DFT results

With HSE06, we obtain for tetragonal Ir$_{3}$Ti$_{2}$La [P4/mmm] a V/N of 17.0 Å3/atom.
With r²SCAN, we obtain for Ge3STe2 [Cm] a V/N of 26.0 Å3/atom.
With optB88-vdW, we obtain for cubic GaNaFr$_{2}$F$_{6}$ [Fm$\bar{3}$m] a V/N of 17.2 Å3/atom.
With BLYP, we obtain for trigonal GaBNP [P3m1] a V/N of 12.5 Å3/atom.
Calculations on cubic Sc$_{4}$NO$_{3}$ [Pm$\bar{3}$m] with TPSS yield a V/N of 11.2 Å3/atom.
With PET-OMat-S (machine-learned potential), we obtain for monoclinic SnCaKRbO$_{4}$ [P2/m] ((001) biaxial strain, ε = -3%) a V/N of 15.2 Å3/atom.
Calculations on orthorhombic Al$_{3}$B$_{2}$As$_{5}$ [Imm2] ((100) biaxial strain, ε = -3%) with r²SCAN yield a V/N of 18.1 Å3/atom.
Calculations on MgTe [P42/mnm] with mBEEF yield a V/N of 35.2 Å3/atom. Experimentally, MgTe (P63mc) has a volume of 32.42 Å³/atom (diffraction).
Calculations on CdTe (-0.5% [111] uniaxial strain) with PBEsol yield a V/N of 34.3 Å3/atom. In experiments on unstrained CdTe (F-43m), the volume is 34.01 Å³/atom (diffraction).
With MS0, we obtain for La3In2 [I4/mmm] a V/N of 31.0 Å3/atom.
With SG4, we obtain for trigonal ordered Mg$_{0.5}$Hg$_{0.5}$Te [P3m1] (P = 3 GPa) a V/N of 31.7 Å3/atom.
Calculations on tetragonal ZnSr$_{2}$Te$_{2}$F$_{2}$ [P$\bar{4}$m2] ((100) biaxial strain, ε = +1.2%) with PBEsol yield a V/N of 23.7 Å3/atom.
With PBEsol, we obtain for CsSrScI6 [P312] a V/N of 50.3 Å3/atom.
Calculations on stannite-type ZnCu$_{2}$GeSe$_{4}$ (-2.4% [100] uniaxial strain) with PBEsol yield a V/N of 21.3 Å3/atom. Experiment gives unstrained ZnCu2GeSe4 (I-42m) a volume of 21.73 Å³/atom (diffraction).
Calculations on orthorhombic LaInSiSn [Pmmm] with r2SCAN+SOC yield a V/N of 24.9 Å3/atom.
Calculations on delafossite CoPdO$_{2}$ [R$\bar{3}$m] ((0001) biaxial strain, ε = +2.4%) with r2SCAN+SOC yield a V/N of 10.6 Å3/atom.